Calculated properties

| Formula | Space group | Method | Volume per atom [Å³/atom] | lab value |
|---|---|---|---|---|
| Co<sub>3</sub>RuSi<sub>8</sub> | Pm-3m, No. 221 | DFT (LDA) | 12.8 | - |
| Bi2O2Se | Fmmm | DFT-PBE | 19.5 | Bi2O2Se (I4/mmm): volume 18.49 Å³/atom (diffraction) |
| mackinawite (iron(II) sulfide) | - | rVV10 | 16.4 | volume 17.03 Å³/atom (298 K, diffraction) |
| ordered Cd<sub>0.5</sub>Zn<sub>0.5</sub>Te | P3m1, No. 156 | DFT-PBEsol | 30.7 | - |